First-principles data

When Mg$_2$HgSeTe$_2$ (space group #156) ((0001)-plane biaxial strain: +2.4%) is calculated with PBEsol, the V/N is 32 Å^3/atom.
When Zn$_2$CdO$_3$ (space group #119) ((001)-plane biaxial strain: +0.75%) is calculated with PBEsol, the V/N is 13 Å^3/atom.
We ran MACE-MPA-0 (machine-learned potential) on lanthanum scandate (LaScO$_3$) (space group #156) (at p = 4.5 GPa) and found that its V/N is 14 Å^3/atom. Experiment gives LaScO3 (Pnma) at ambient pressure a volume of 13.31 Å³/atom (diffraction).
We ran SevenNet-0 (machine-learned potential) on hcp nickel and found that its V/N is 11 Å^3/atom. Measurements on Ni (Fm-3m) find a volume of 10.94 Å³/atom (293 K, diffraction).
We ran PBEsol on ordered AlAs$_{0.5}$Sb$_{0.5}$ (space group #160) and found that its V/N is 26 Å^3/atom.
When NiAgCo (space group #156) is calculated with EAM (force field), the V/N is 13 Å^3/atom.
We ran revPBE on cubic antiperovskite PbSr$_3$O and found that its V/N is 29 Å^3/atom. Experiment gives PbSr3O (Pm-3m) a volume of 27.32 Å³/atom (diffraction).
When potassium tetrabromopalladate(II) (K$_2$PdBr$_4$) (space group #123) is calculated with PET-OMat-S (machine-learned potential), the V/N is 36 Å^3/atom. In the lab, it shows a volume of 33.79 Å³/atom (diffraction).